Sr3Cr2O8 (C2/c): calculated and measured properties

Net moment
- experiment: 0.1515 μB (saturation moment per atom, monoclinic, orbitally ordered, single crystal, in a saturating field, 1.5 K, pulsed high-field magnetisation)
- calculated, r2SCAN+U: 0 μB/atom